DFT results

PBE+D3(BJ) run on Al2B3N5 [C2], -3% equibiaxial strain in (001) finished: computed band gap = 3.09 eV
B3PW91 run on ordered AlP0.5Sb0.5 [P-4m2] finished: computed band gap = 1.67 eV
PBE0 run on H3MnNa [Pm-3m] (remark: not the ground state) finished: computed band gap = 3.27 eV
r²SCAN run on FeSiY [P4/nmm] finished: computed band gap = 0.00 eV
HSE06 run on cubic boron arsenide finished: computed band gap = 1.92 eV; vs experiment: band gap 1.83 eV (zincblende, single crystal, UV-Vis transmission)
LDA run on AlCo2Ti [P4/mmm], [001] axis strained by -2.4%, remaining dimensions unchanged finished: computed band gap = 0.00 eV
PBE run on C4CrGeTi6 [P-6m2] finished: computed band gap = 0.00 eV
HSE06@PBE run on Ge5SiN8 [Pm], at 20 GPa finished: computed band gap = 4.34 eV